rhombohedral PbSnPBi [R3m, #160]
functional: revPBE+D3(BJ)
remark: without LO-TO splitting
maximum zone-center phonon frequency (no LO-TO splitting): 351 1/cm

rhombohedral ordered K0.5Na0.5I [R-3m, #166], +3% biaxial strain in the (0001) plane, other dimensions held
functional: PBEsol
remark: without LO-TO splitting
maximum zone-center phonon frequency (no LO-TO splitting): 139 1/cm

cubic Ti5SiN8 [F-43m, #216]
functional: SevenNet-0+D3(BJ) (machine-learned potential)
remark: without LO-TO splitting
maximum zone-center phonon frequency (no LO-TO splitting): 812 1/cm

trigonal ordered Si0.5Ge0.5 [P3m1, #156], +2.4% uniaxial strain along [11-20]
functional: Tersoff (force field)
remark: without LO-TO splitting
maximum zone-center phonon frequency (no LO-TO splitting): 500 1/cm
measured: Si0.5Ge0.5 (diamond-type random alloy, Fd-3m): highest zone-centre phonon 490 cm⁻¹ (film, 300 K, Raman scattering)

Al3BN4 [P-43m]
functional: PBE
remark: without LO-TO splitting
maximum zone-center phonon frequency (no LO-TO splitting): 752 1/cm

PtZrS4, sheet, -2% uniaxial strain in its plane, at right angles to a shortest lattice vector
functional: GFN1-xTB (tight binding)
remark: without LO-TO splitting
maximum zone-center phonon frequency (no LO-TO splitting): 318 1/cm

L12 AuPd3, +2% biaxial strain in the (110) plane
functional: EAM (force field)
remark: without LO-TO splitting
maximum zone-center phonon frequency (no LO-TO splitting): 190 1/cm

monoclinic MgGeSi2O7 [C2, #5]
functional: rigid-ion Morse (force field)
remark: without LO-TO splitting
maximum zone-center phonon frequency (no LO-TO splitting): 975 1/cm

Al2TaSbO8 [Cm]
functional: PBEsol
remark: without LO-TO splitting
maximum zone-center phonon frequency (no LO-TO splitting): 945 1/cm

cubic ordered Al0.75In0.25As [P-43m, #215], on the lattice of InGa3As4
functional: LDA
remark: without LO-TO splitting
maximum zone-center phonon frequency (no LO-TO splitting): 369 1/cm

marcasite-type iron diselenide [Pnnm, #58], -1.5% uniaxial strain along [001]
functional: PBE
remark: doubtful; without LO-TO splitting
maximum zone-center phonon frequency (no LO-TO splitting): 318 1/cm

IrPtAl2 [P4/mmm], +3% biaxial strain in the (001) plane, other dimensions held
functional: SevenNet-0 (machine-learned potential)
remark: without LO-TO splitting
maximum zone-center phonon frequency (no LO-TO splitting): 332 1/cm

monoclinic SnSi5 [P2/m, #10]
functional: GFN1-xTB (tight binding)
remark: without LO-TO splitting
maximum zone-center phonon frequency (no LO-TO splitting): 488 1/cm

α-cristobalite silica [P4_12_12, #92], at 1.5 GPa
functional: non-SCC DFTB (tight binding)
remark: without LO-TO splitting
maximum zone-center phonon frequency (no LO-TO splitting): 1150 1/cm
measured: SiO2 (P41212) at ambient pressure: highest zone-centre phonon 1196 cm⁻¹ (powder, infrared spectroscopy)

trigonal Ga6N5P [P3m1, #156]
functional: PBEsol
remark: without LO-TO splitting
maximum zone-center phonon frequency (no LO-TO splitting): 660 1/cm

trigonal CrHfN2 [P-3m1, #164]
functional: SevenNet-l3i5 (machine-learned potential)
remark: without LO-TO splitting
maximum zone-center phonon frequency (no LO-TO splitting): 376 1/cm

SnSi4C5 [P3m1]
functional: PBEsol
remark: without LO-TO splitting
maximum zone-center phonon frequency (no LO-TO splitting): 916 1/cm

rhombohedral SnMg2SiO6 [R3, #146]
functional: rigid-ion Morse (force field)
remark: without LO-TO splitting
maximum zone-center phonon frequency (no LO-TO splitting): 830 1/cm

TaSe2, sheet, +1% biaxial strain in its plane
functional: PBE
remark: without LO-TO splitting
maximum zone-center phonon frequency (no LO-TO splitting): 242 1/cm

rhombohedral ZnMgGe2O6 [R3, #146]
functional: MACE-MPA-0 (machine-learned potential)
remark: without LO-TO splitting
maximum zone-center phonon frequency (no LO-TO splitting): 651 1/cm

cubic SnInLi2 [Fm-3m, #225], at 6 GPa
functional: PBEsol
remark: without LO-TO splitting
maximum zone-center phonon frequency (no LO-TO splitting): 344 1/cm

Li2GaAlTe4 [I-4]
functional: PET-MAD-S 1.6 (machine-learned potential)
remark: without LO-TO splitting
maximum zone-center phonon frequency (no LO-TO splitting): 327 1/cm

hexagonal titanium (Ti) [P6/mmm, #191]
functional: r2SCAN
remark: without LO-TO splitting
maximum zone-center phonon frequency (no LO-TO splitting): 235 1/cm

trigonal Al2LuScO6 [P-3m1, #164]
functional: PBE
remark: without LO-TO splitting
maximum zone-center phonon frequency (no LO-TO splitting): 783 1/cm